LaThRu2As2O2 (space group P4mm) by linear response in r2SCAN → electron-phonon coupling λ 0.22
Ca-Zn-In compound CaZn₁₀In (space group I4₁/amd) by linear response in r2SCAN → electron-phonon coupling λ 0.31
Nb₄C₂NCl₂ (space group P3̄m1), spin-orbit: if heavy by linear response in r2SCAN → electron-phonon coupling λ 1.15
trigonal BaSi2 (space group P-3m1) by linear response in PBEsol → electron-phonon coupling λ 0.40
lithium copper silicide (LiCu₂Si) (space group Fm3̄m) by linear response in PBEsol → electron-phonon coupling λ 0.27
B20 NiSi (space group P2₁3) by linear response in r2SCAN → electron-phonon coupling λ 0.24
niobium selenide (Nb₃Se₂) (space group I4/mmm) by linear response in r2SCAN → electron-phonon coupling λ 0.40
V₄SiC₃ (space group P6₃/mmc) by linear response in r2SCAN → electron-phonon coupling λ 0.78
Zr2Ta3C4O (space group R-3m) by linear response in PBEsol → electron-phonon coupling λ 0.86
Ti₄SiN₃ (space group P6₃/mmc) by linear response in PBEsol → electron-phonon coupling λ 0.54
niobium germanide (NbGe₂) (space group Fddd), spin-orbit: if heavy by linear response in r2SCAN → electron-phonon coupling λ 0.48 [experimental value: NbGe2 (P6422): electron–phonon coupling constant 0.51 (single crystal, by McMillan's formula, inverted McMillan equation)]
palladium copper hydride (Pd₄Cu₃H₃) (space group I4mm), spin-orbit: if heavy by linear response in r2SCAN → electron-phonon coupling λ 0.39
Pt-Ga compound Pt₃Ga₇ (space group Im3̄m) by linear response in r2SCAN → electron-phonon coupling λ 0.35
scandium niobium carbide (ScNb₅C₆) (space group P3̄m1), spin-orbit: if heavy by linear response in r2SCAN → electron-phonon coupling λ 0.86
scandium molybdenum carbide (Sc₄Mo₅C₉) (space group P6̄m2), spin-orbit: if heavy by linear response in r2SCAN → electron-phonon coupling λ 1.79
holmium thulium sulfide (Ho₃Tm₂S₆) (space group C2/m) by linear response in r2SCAN → electron-phonon coupling λ 0.42